DFT results

compound  space group  system  method  remark  ω$_{max}$(Γ) [cm-1]  measured
trigonal BaBiSbO$_{6}$  P312  -  r2SCAN+D3(BJ)-ATM  without LO-TO splitting  643  -
orthorhombic AuBi  Cmcm  -  r2SCAN  without LO-TO splitting  147  -
monoclinic VTaO$_{5}$  C2/c  -  HISS  without LO-TO splitting  1078  -
chalcopyrite AgGaS$_{2}$  -  (001) in-plane biaxial strain of -4.5%, no out-of-plane cell relaxation  r2SCAN  without LO-TO splitting  408  unstrained AgGaS2 (I-42d): highest zone-centre phonon 368.3 cm⁻¹ (E(TO) mode)
tetragonal ZrRhAu$_{2}$  P4/mmm  -  HISS  without LO-TO splitting  185  -
monoclinic Sr$_{2}$IrCd  Cm  (001) in-plane biaxial strain of +2.25%, no out-of-plane cell relaxation  r2SCAN  without LO-TO splitting  158  -
Heusler HfPd$_{2}$In  -  -  rVV10  without LO-TO splitting  148  -
rhombohedral NaMoCl$_{6}$  R-3  +3% [0001] uniaxial strain, lateral dimensions fixed  PET-OMat-S (machine-learned potential)  without LO-TO splitting  343  -
hexagonal Zn$_{3}$Al  P6$_{3}$/mmc  -  PET-OMat-S (machine-learned potential)  without LO-TO splitting  268  -
trigonal Mg$_{2}$Hg$_{4}$Se$_{5}$Te  P3m1  -  r2SCAN  without LO-TO splitting  286  -
rhombohedral AlNiF$_{6}$  R-3  in the CrNiF$_{6}$ lattice  PET-OMat-S (machine-learned potential)  without LO-TO splitting  634  -
Mg2Zn2STe3  Pmm2  -  PBEsol0+SOC  without LO-TO splitting  344  -
cubic Zn$_{3}$Ge  Pm-3m  -  PBEsol  without LO-TO splitting  163  -
orthorhombic ZnAl$_{2}$O$_{4}$  Imma  -  PBEsol  without LO-TO splitting  738  ZnAl2O4 (Fd-3m): highest zone-centre phonon 758 cm⁻¹ (single crystal, Raman)
AuGaS2  R-3m  -  MACE-MPA-0 (machine-learned potential)  without LO-TO splitting  408  -
orthorhombic SiS$_{2}$  Pnnm  -  PET-MAD-S 1.6 (machine-learned potential)  without LO-TO splitting  543  SiS2 (bulk chain structure of edge-sharing tetrahedra, Ibam): highest zone-centre phonon 630 cm⁻¹ (Raman)